DFT results

## tetragonal PbCu$_2$O$_4$ [I4$_1$/a]
HSE06 hybrid DFT results
calculated band gap E$_g$: 0.53 eV

## monoclinic Al$_3$B [P2/m]
r2SCAN meta-GGA results
E$_{form}$: 0.02 eV per atom

## trigonal Zn$_2$GaSbSe$_2$ [P$\bar{3}$m1]
HSE06 with spin-orbit coupling results
bandgap calculated using HSE06 with SOC: 0.00 eV

## Ti5NiN [C2/m]
r2SCAN meta-GGA results
mean atomic volume: 14.2 Å3/atom

## orthorhombic ScNbO$_3$ [Pca2$_1$]
r2SCAN meta-GGA results
magnetic moment: 0.00 μ_B/atom

## trigonal BaPdSc$_2$O$_6$ [P312]
r2SCAN meta-GGA results
magnetic moment: 0.00 μ_B/atom

## monoclinic ZrAs$_2$Se$_5$ [C2]
r2SCAN+rVV10 results
mass density: 5.10 g/cm^3
E$_{coh}$: 3.82 eV per atom

## monoclinic tin carbide (SnC) [P2$_1$/m]
r2SCAN+rVV10 results
mean atomic volume: 22.3 Å3/atom

## Mg2Mn2C3 [C2/m]
r2SCAN meta-GGA results
maximum local moment m$_{max}$: 0.97 Bohr magnetons
μ_0M_s: 0.00 T
absolute value of the spin polarization at E$_F$: 0.00 %
magnetic energy difference ΔE = E$_{other}$ − E$_{FM}$ (lowest-energy other order): -28 meV per magnetic atom

## monoclinic Li$_3$Ni$_2$RuO$_6$ [C2]
r2SCAN+U results
E$_{form}$: -1.66 eV per atom

## orthorhombic Cu$_3$PSe$_2$S$_2$ [Pmn2$_1$]
r2SCAN meta-GGA results
calculated band gap E$_g$: 0.81 eV

## cubic CrAl [Pm$\bar{3}$m]
r2SCAN meta-GGA results
mass density: 4.51 g/cm^3
E$_{coh}$: 3.77 eV per atom
density of states at the Fermi level: 0.342 per eV per atom

## HfMo2O5 [Pm-3n]
r2SCAN meta-GGA results
mean atomic volume: 12.0 Å3/atom

## cubic Fr$_2$Te [Fm$\bar{3}$m]
AFQMC on the volume (with the RPA's size correction and r2SCAN+rVV10's curve) results
V$_{AFQMC}$: 60.61 Å3/atom
B$_{AFQMC}$: 11 GPa

## FeNiSi [Pnma], double counting: fixed, bands: r2scan, kelvin: 600
r2SCAN+DMFT at 600 K with a fixed double counting, paramagnetic results
gap in the paramagnetic DMFT spectral function: 0.0 eV
max. long-lived local moment m$_z$ (DMFT, PM phase): 1.21 Bohr magnetons
largest unscreened (instantaneous) local moment along one axis within DMFT: 2.00 Bohr magnetons

## rhombohedral Hf$_3$GeC$_2$ [R$\bar{3}$m], (10$\bar{1}$4) facet
r2SCAN meta-GGA results
workfunction: 3.82 eV

## monoclinic PtAu$_2$ZrO$_5$ [Pm]
r2SCAN meta-GGA results
mean atomic volume: 13.2 Å3/atom

## monoclinic Al$_2$C [P2$_1$/c]
r2SCAN meta-GGA results
mass density: 2.84 g/cm^3
energy relative to the most stable decomposition products: 50 meV atom⁻¹
E$_{coh}$: 5.05 eV per atom
density of states at the Fermi level: 0.09 per eV per atom

## cubic Mn$_2$Ni$_3$Si$_3$ [Im$\bar{3}$m]
r2SCAN meta-GGA results
remark: the magnetic order is undecided
magnetic moment: 0.00 μ_B/atom

## tetragonal NiCuAuSe [I4/mmm]
r2SCAN+rVV10 results
mass density: 10.45 g/cm^3
energy relative to the most stable decomposition products: 158 meV atom⁻¹
E$_{coh}$: 3.94 eV per atom
density of states at the Fermi level: 0.39 per eV per atom

## Y2Mo2O7 [Fd-3m]
r2SCAN meta-GGA results
bulk elastic modulus: 200 GPa

## monoclinic NaVF$_5$ [C2/c]
r2SCAN+U results
mass density: 2.86 g/cm^3
energy relative to the most stable decomposition products: -10 meV atom⁻¹

## Co3MnSe4 [I-42m]
r2SCAN+rVV10 results
mass density: 5.25 g/cm^3
energy relative to the most stable decomposition products: 40 meV atom⁻¹
E$_{coh}$: 4.07 eV per atom

## 3R-gallium(II) selenide
G0W0 with the Wannier-Mott model (from r2SCAN) results
remark: with the binding by the Wannier-Mott model
calculated G0W0+BSE optical gap: 2.05 eV
measured: band gap 2.0 eV